{"formula": "monoclinic YGe", "sg": "P2₁/m, no. 11", "xc": "WC", "average DOS within approximately ±0.4 eV of the Fermi level [states/eV per atom]": 0.522}
{"formula": "tetragonal LaCoBN", "sg": "P4/nmm, no. 129", "xc": "r²SCAN", "formation energy [eV atom⁻¹]": -1.0}
{"formula": "tetragonal Na₂LiSbS₄", "sg": "P4̄2m, no. 111", "xc": "HSE", "remark": "doubtful", "hole effective mass (harmonic mean over directions) [m0]": 3.742}
{"formula": "orthorhombic SrPb₄SeS₄", "sg": "Imm2, no. 44", "xc": "GGA-PBEsol", "remark": "doubtful", "average electron effective mass [m0]": 0.24}
{"formula": "monoclinic Cd₂Hg₂ZnTe₅", "sg": "Cm, no. 8", "xc": "r2SCAN+SOC", "V/N [A^3/atom]": 34}
{"formula": "TiNbSi2", "sg": "Immm", "xc": "r²SCAN", "formation energy [eV atom⁻¹]": -0.5}
{"formula": "tetragonal RbNa₂TaSe₄", "sg": "I4̄2m, no. 121", "xc": "GGA-PBEsol", "mean high-frequency relative permittivity": 4.431, "long-wavelength index of refraction (isotropic average)": 2.105, "birefringence n_∥ − n_⊥ relative to the optic axis": 0.019}
{"formula": "orthorhombic TiMoN", "sg": "Imma, no. 74", "xc": "GAM", "V/N [A^3/atom]": 12}
{"formula": "GeSbSe3", "sg": "R-3", "xc": "MACE-MPA-0+D3(BJ) (machine-learned potential)", "elastic stiffness coefficient c44 [GPa]": 5.52, "highest Γ-point phonon frequency of the simulation cell [cm^-1]": 297.1, "Poisson's ratio (Voigt–Reuss–Hill average)": 0.300}
{"formula": "tetragonal CaTiPd₂", "sg": "P4/mmm, no. 123", "xc": "r²SCAN", "ρλ figure of merit for c-axis transport [10⁻¹⁶ Ω m²]": 18.56}
{"formula": "LuVO4", "sg": "P2/c", "experiment": "LuVO4 (I41/amd): band gap = 3.76 eV (optical absorption)", "xc": "HSE", "theoretical direct band gap [eV]": 3.540}
{"formula": "cubic ZrFe₅", "sg": "F4̄3m, no. 216", "case": "at 5 GPa", "xc": "HSE", "net magnetic moment μ [μ_B/atom]": 2.0}